Within DFT-PBEsol, BaNb2O6Sn [P4/mmm, no. 123] (-1% (001) biaxial strain) is found to have a mean atomic volume of 13 Å3/atom.
Sr4MoCr3O12 [P4/mmm] was studied in PBE+U, where its a equals 5.542 Å and its lattice parameter c equals 7.950 Å.
silica (SiO2) [Cc, no. 9] (+3% axial strain in the [010] direction) was studied in DFT-PBE, where its longest O–neighbour distance in the first coordination sphere equals 1.627 Å and its mean transverse strain ε_trans equals -0.087 %.
Li3Cd [Fm-3m] (on the lattice of Li3Au) was studied in DFT (LDA), where its mean nearest-neighbor separation equals 2.642 Å and its mean Cd-site bond distance (CN = 8) equals 2.642 Å.
Within DFT-HSE06, LaTi2AlO6 [Pmn21] is found to have a magnetic moment of 0.2 Bohr magnetons per atom.
Within MACE-MPA-0 (machine-learned potential), GeNiPdSi [Pm, no. 6] is found to have a formation energy per atom of -0.4 eV/atom.
Within DFT-PBE, Zr3Si5C8 [P3m1] (+1% uniaxial strain along [0001]) is found to have a hole effective mass (harmonic mean over directions) of 0.369 m_e, a total energy per atom referenced to zero strain of 1.285 meV per atom and a uniaxial stress σ (positive in tension) of 3.333 GPa.
GeHfO7Y2 [Cm, no. 8] (+1.6% axial strain in the [010] direction) was studied in mBJ, where its calculated direct band gap equals 6.718 eV.
In experiments on InN (P63mc), the C12 is 104 GPa (wurtzite, 300 K). In experiments on InN (P63mc), the C11 is 225 GPa (film, grazing-incidence inelastic x-ray scattering), the C13 is 108 GPa (film, grazing-incidence inelastic x-ray scattering) and the C33 is 265 GPa (film, grazing-incidence inelastic x-ray scattering). Within DFT-PBE, wurtzite InN [P63mc] (remark: doubtful) is found to have a Hill shear modulus of 51.41 GPa, a VRH Young's modulus of 135.2 GPa, a stiffness matrix element C11 of 197.4 GPa, a stiffness matrix element C12 of 95.08 GPa, a stiffness matrix element C13 of 76.25 GPa and a stiffness matrix element C33 of 206.3 GPa.
AlInZn [P4mm, no. 99] was studied in DFT-r2SCAN (remark: doubtful: it includes the strain energy of another functional's geometry), where its formation energy per atom equals 0.1 eV/atom.
SnSiO4 [Cmmm] (+0.8% uniaxial strain along [100]) was studied in DFT-PBEsol, where its softest optical mode frequency at q = 0 (negative if unstable) equals 139.7 cm^-1 and its average high-frequency dielectric constant equals 4.094.
Within DFT-PBEsol, O4TaW [Cmmm, no. 65] is found to have a formation energy per atom of -2.3 eV/atom.
arsenic trisulfide (As2S3) [P-1, no. 2] (-2.25% [100] uniaxial strain, lateral dimensions fixed) was studied in DFT (LDA) (remark: doubtful: it includes the strain energy of another functional's geometry), where its total energy per atom referenced to zero strain equals -1.767 meV per atom.
Al2BaTe4 [I422, no. 97] was studied in DFT-PBEsol, where its stiffness matrix element C33 equals 63.15 GPa, its stiffness matrix element C44 equals 18.81 GPa, its polycrystalline Poisson's ratio ν (Hill average) equals 0.247, its longitudinal wave velocity of the polycrystalline aggregate equals 3.096 km s⁻¹, its transverse acoustic velocity v_T in polycrystalline form equals 1.796 km s⁻¹ and its elastic Debye temperature θ_D equals 183.2 K.
CoNi3Si4 [Pm, no. 6] was studied in DFT-PBEsol, where its a equals 5.158 Å, its cell length b equals 3.222 Å, its lattice parameter c equals 5.638 Å, its volumetric mass density equals 6.155 g cm⁻³, its mean nearest-neighbor separation equals 2.257 Å and its ∠(a, c) of the conventional cell equals 90.15 °.
Within PBE+D3(BJ), ordered WS0.5Se1.5 [P-6m2, no. 187] (15% unlike-species pairs, P-6m2 ordering) is found to have a calculated E_g of 0.6 eV.